compound & symmetry & case & method & remark & result & experiment \\
\hline
Ruddlesden-Popper dibarium stannate & - & - & MACE-MPA-0 (machine-learned potential) & - & cell volume per atom 17.0 Å3/atom & volume = 16.17 Å³/atom (diffraction) \\
RuFe$_2$ & #69 & (100) face, 7.2 Å film & GGA-PBEsol & - & calculated VBM–CBM gap 0.00 eV & - \\
HfFe$_2$ & #227 & Zr$_{Hf}$ center, 1 in 8 & GGA-PBEsol & - & average DOS within approximately ±0.4 eV of the Fermi level 0.888 states/eV per atom; spin polarization near the Fermi level -9.45 %; total spin moment m$_s$ of the cell 24.35 μ_B; largest single-site spin moment (m$_{max}$) 1.755 μ_B & - \\
Pb$_3$Sn$_2$Se$_2$S$_3$ & #12 & - & LDA & - & ΔE$_f$ -0.52 eV/atom & - \\
ZnInAlO4 & R3m & neutral Al vacancy, 49-atom cell & GGA-PBE & - & total spin moment m$_s$ of the cell 3 μ_B; largest single-site spin moment (m$_{max}$) 0.322 μ_B & - \\
SnBiSbSe4 & R3m & - & rev-vdW-DF2 & - & calculated gap between the highest occupied and lowest unoccupied levels 0.102 eV & - \\
HfSi$_2$N$_4$ & #6 & V$_{N}^{×}$ center (site 2 of 8), 28-atom cell & rSCAN & doubtful & total spin moment m$_s$ of the cell 1 μ_B & - \\
Mg$_9$Te$_8$S & #8 & close pair & r²SCAN & - & energy of the pair relative to the two isolated defects -0.008 eV & - \\
Mg2Zn2SSe3 & P3m1 & P substituting for S, 1 in 4 & GGA-PBEsol & - & energy of substitution 3.16 eV & - \\
Ga4AlP5 & R3m & - & PET-OMat-S (machine-learned potential) & without LO-TO splitting & maximum zone-center phonon frequency (no LO-TO splitting) 442 cm-1 & - \\
W$_2$Mo & #139 & (001) face, 4.7 Å film & PW91 & doubtful: it includes the strain energy of another functional's geometry & surface formation energy 4.07 J/m² & - \\
orthorhombic perovskite scandium orthoaluminate & - & (001) face, 5.0 Å film & GGA-PBE & - & calculated VBM–CBM gap 3.17 eV & - \\
rock-salt silver monochloride & - & Cd$_{Ag}$ center, 1 in 16 & PBEsol+D3(BJ) & doubtful: it includes the strain energy of another functional's geometry & energy of substitution 0.09 eV & - \\
Pt$_3$S$_2$Se$_4$ & #12 & V$_{Pt}^{×}$ center (next to 1 S and 5 Se), 27-atom cell & rev-vdW-DF2 & doubtful: the cell, or its vacuum, may be too small for this result & average DOS within approximately ±0.4 eV of the Fermi level 0.263 states/eV per atom & - \\
indium monoarsenide & - & (110) film, about 9 Å thick, with Sb for the outermost As & r2SCAN+D4 & - & E$_{vac}$ − E$_{CBM}$ 3.74 eV & - \\
Cs$_4$RbF$_5$ & #12 & (010) face, 4.3 Å film & HSE06@PBE & - & calculated smallest valence-to-conduction band gap at the same k-point 6.247 eV & - \\